Computed values

We ran CHGNet 0.3.0 (machine-learned potential) on N3NbTaZr [No. 15] and found that its volume is 11.3 Å3/atom. When As3GaIn5N3 [No. 8] is calculated with GGA-PBEsol, the volume is 20.2 Å3/atom. When khatyrkite (Al2Cu) (under 9 GPa pressure) is calculated with DFT-LDA, the volume is 13.2 Å3/atom. Experimentally, Al2Cu (I4/mcm) at ambient pressure has a volume of 14.96 Å³/atom (diffraction). We ran GGA-PBE on Ga2Ge2O7 [No. 15] and found that its volume is 12.6 Å3/atom. We ran SCAN on Ca2O6SnTi [No. 123] and found that its volume is 12.2 Å3/atom. We ran GGA-PBEsol on Al3AsSb2 [No. 156] and found that its volume is 27.1 Å3/atom. We ran PET-OMAD-S (machine-learned potential) on AsCsF6 [No. 148] and found that its volume is 17.8 Å3/atom. We ran PET-MAD-S 1.6 (machine-learned potential) on PaIr3 [Pm-3m] and found that its volume is 17.0 Å3/atom. As measured, it has a volume of 16.57 Å³/atom (diffraction). When GdIn4Rh [No. 51] is calculated with PBE+U, the volume is 23.2 Å3/atom. When AlInN2 [No. 156] is calculated with r²SCAN+D4, the volume is 12.8 Å3/atom. When BiMn2O6Sc [No. 146] (-0.8% equibiaxial strain in (0001)) is calculated with MACE-MPA-0 (machine-learned potential), the volume is 12.2 Å3/atom. When CaCo2O6Zr [No. 155] (under 3 GPa pressure) is calculated with GGA-PBEsol, the volume is 9.5 Å3/atom. We ran r²SCAN on Al6AsSb5 [No. 8] and found that its volume is 28.4 Å3/atom. We ran SevenNet-l3i5 (machine-learned potential) on BiPt2 [No. 129] (remark: doubtful: it relaxed to a cell whose proportions differ from the given one's by over 8%) and found that its volume is 20.2 Å3/atom. We ran rVV10 on Sr2TiRuO6 [P4/mmm] and found that its volume is 12.4 Å3/atom. We ran GGA-PBEsol on antifluorite Mg2Pb (under 2 GPa pressure) and found that its volume is 25.2 Å3/atom. As measured, Mg2Pb (Fm-3m) at ambient pressure has a volume of 26.38 Å³/atom (293 K, diffraction).